rigid-ion Morse (force field) predicts that ZnCa3O4 (space group No. 6) (remark: without LO-TO splitting) has a maximum zone-center phonon frequency (no LO-TO splitting) of 600 1/cm. In experiments on Ga2SeTe2 (defect zincblende, vacancies without long-range order, F-43m), the band gap is 1.27 eV (optical transmission and reflectance). evGW0@r2SCAN gives Ga2SeTe2 (space group Cc) a calculated E_gap of 2.32 eV. MACE-MPA-0 (machine-learned potential) gives TiAl2 (space group Cmmm) (+2.25% shear strain between [100] and [001]) (remark: without LO-TO splitting) a maximum zone-center phonon frequency (no LO-TO splitting) of 345 1/cm. HSE06 hybrid DFT predicts that RuNi4 (space group R-3m) (remark: doubtful: the cell isn't fully relaxed) has a V/N of 12.0 Å3/atom. r2SCAN meta-GGA predicts that Ag2BaSe2 (space group No. 141) has a lowest zone-centre optic mode frequency (negative when imaginary) of 16.36 1/cm. GGA-PBEsol predicts that In2Sr2O5 (space group No. 12) has a Θ_D (elastic) of 386.1 K. MACE-MPA-0 (machine-learned potential) gives niobium gallium carbide MAX phase ((0001)-plane biaxial strain: -0.75%) a strain energy per atom of 1.377 meV/atom and an average in-plane stress (tensile positive) of -2.018 GPa. PET-MAD-S 1.6+D3(BJ) (machine-learned potential) predicts that GeAsSe (space group Pnna) (+3% biaxial strain in the (001) plane) has a lowest zone-centre optic mode frequency (negative when imaginary) of 25.65 1/cm. As measured, unstrained Nb3Sb (Pm-3n) has a volume of 18.24 Å³/atom (diffraction). PET-MAD-S 1.6 (machine-learned potential) gives A15 Nb3Sb ((110)-plane biaxial strain: -1.2%) a V/N of 18.2 Å3/atom. OFR2 predicts that Ir2Si3 (space group P-3m1) (on the lattice of Co2Si3) has a calculated E_gap of 0.00 eV. r2SCAN meta-GGA predicts that Sr2Ba2SSe3 (space group No. 47) has an average nearest-neighbor distance around Sr (CN = 6) of 3.210 Å. HSE06 hybrid DFT gives Zn3Hg2S2Te3 (space group No. 160) ((10-10)-plane biaxial strain: -1%) a V/N of 27.3 Å3/atom. HSE06 hybrid DFT gives HgMg6Se3Te4 (space group No. 160) a cell length a of 4.430 Å, a cell length c of 76.01 Å, a mass per unit volume of 4.217 g/cm3 and an average distance from each atom to its closest neighbor of 2.680 Å. r2SCAN meta-GGA predicts that TaLaAs (space group No. 129) (in the LaZrAs lattice) has a ρλ product along [001] of 21.31 10⁻¹⁶ Ω m². MACE-MPA-0 (machine-learned potential) predicts that YSr2Ba (space group No. 123) (remark: without LO-TO splitting) has a maximum zone-center phonon frequency (no LO-TO splitting) of 109 1/cm. r2SCAN+rVV10 predicts that HfVTi2S8 (space group P3m1) (remark: without LO-TO splitting) has a maximum zone-center phonon frequency (no LO-TO splitting) of 392 1/cm. WC predicts that PbSn8Ge (space group No. 83) has a V/N of 26.9 Å3/atom. mBJ gives TlAgSSe (space group No. 24) (remark: doubtful: the gap is so narrow that the bands may be crossed or inverted) a calculated E_gap of 0.14 eV. GGA-PBEsol gives CsH2I (space group Pmmn) a lowest zone-centre optic mode frequency (negative when imaginary) of -157.5 1/cm, a mean high-frequency relative permittivity of 2.946 and a n_∞ (orientational average) of 1.716. HSE06 hybrid DFT gives GaCd2PN4 (space group No. 31) a calculated E_gap of 2.04 eV. In the lab, GaAs (F-43m) shows a volume of 22.59 Å³/atom (diffraction). SCAN gives zinc-blende gallium monoarsenide a V/N of 22.8 Å3/atom. ωB97X predicts that Tl2Y2SSe3 (space group No. 156) has a calculated E_gap of 5.67 eV. HSEsol predicts that InAl3As3P (space group Pm) has a calculated lowest direct bandgap of 1.913 eV. DFT-LDA gives Mo2VNb (space group No. 225) a V/N of 14.8 Å3/atom. GGA-PBEsol predicts that CuNa2RbO2 (space group No. 107) has a Hill shear modulus of 6.92 GPa, a polycrystalline Young's modulus (Hill) of 19.54 GPa, a second-order elastic constant C11 of 71.24 GPa, a second-order elastic constant C12 of 19.07 GPa and a second-order elastic constant C13 of 32.82 GPa. HSE06 hybrid DFT predicts that ScLaCS (space group No. 160) (in the YScCS lattice) has a calculated E_gap of 0.51 eV. r2SCAN+SOC gives Ga3Sc4Si5 (space group No. 8) (remark: doubtful: it includes the strain energy of another functional's geometry) a formation energy per atom of -0.46 eV per atom. HSE06 hybrid DFT predicts that SrCaF4 (space group I41/amd) has a cell length a of 5.652 Å, a cell length c of 11.25 Å, a mass per unit volume of 3.766 g/cm3 and an average distance from each atom to its closest neighbor of 2.416 Å. SevenNet-0 (machine-learned potential) predicts that LiKTe (space group No. 187) has a lowest zone-centre optic mode frequency (negative when imaginary) of 79.27 1/cm. rVV10 predicts that Pt4S2Se5Te (space group P3m1) (+1.5% biaxial strain in the (0001) plane, other dimensions held) has a lowest zone-centre optic mode frequency (negative when imaginary) of 20.51 1/cm. DFT-LDA predicts that Cs4TeSeS4 (space group Cm) has a conduction-band effective mass of 0.56 m₀. PET-OMat-S+D3(BJ) (machine-learned potential) predicts that TeSe3O8 (space group No. 40) (-3% [010] uniaxial strain, lateral dimensions fixed) has a strain energy per atom of 1.734 meV/atom and a tension-positive uniaxial stress of -1.276 GPa.